Calculated properties

## zinc-blende GaSb in F-43m
PBE+D4 results
mean atomic volume: 29.0 A^3/atom

## high-temperature tetragonal niobyl phosphate
PBE results
mean atomic volume: 12.6 A^3/atom
measured: NbPO5 (P4/n): volume = 11.97 Å³/atom (diffraction)

## SnPbS2 in P4/mmm
r2SCAN results
mean atomic volume: 25.7 A^3/atom

## Ga4AlIn3P8 in Pm
PBEsol results
mean atomic volume: 22.0 A^3/atom

## CdCl2 in P-4m2
SevenNet-l3i5+D3(BJ) (machine-learned potential) results
mean atomic volume: 28.4 A^3/atom
measured: CdCl2 (R-3m): volume = 24.94 Å³/atom (diffraction)

## SrCu2O2 in I41/amd
PBEsol+U results
mean atomic volume: 14.4 A^3/atom

## TaNb3O10 in Cm
PBEsol results
mean atomic volume: 13.8 A^3/atom

## In3Ga2P2As3 in R3m
PBEsol results
mean atomic volume: 24.9 A^3/atom